First-principles data

compound  space group  method  volume [Å³/atom]  measured
Zr2O2STe  P21  LDA  16.4  -
B6P  R-3m  PET-OMat-S (machine-learned potential)  8.8  -
Ca2SbCl  P3m1  PET-OMAD-S (machine-learned potential)  32.8  -
Pd5AlI2  I4/mmm  PBE+D3(BJ)  19.5  volume 20.07 Å³/atom (diffraction)
MnBi2Te4  R-3m  SevenNet-0+D3(BJ) (machine-learned potential)  30.5  volume 31.69 Å³/atom (diffraction)
Ba2SrCl6  P-62m  PBE+D4  28.2  -
NbMo  Pm-3m  PET-OMat-S (machine-learned potential)  16.9  -
TiSn2S6  C2/m  PET-MAD-S 1.6+D3(BJ) (machine-learned potential)  21.8  -
Ti4HfRuC2N4  C2  r2SCAN  10.1  -
ordered Ge1.5Si5.5C  Cm  MACE-MPA-0 (machine-learned potential)  18.0  -
α-LiGaO2  R-3m  SevenNet-l3i5 (machine-learned potential)  9.2  LiGaO2 (Pna21): volume 10.75 Å³/atom (diffraction)
stannite Cu2ZnGeS4  -  PBEsol  18.3  -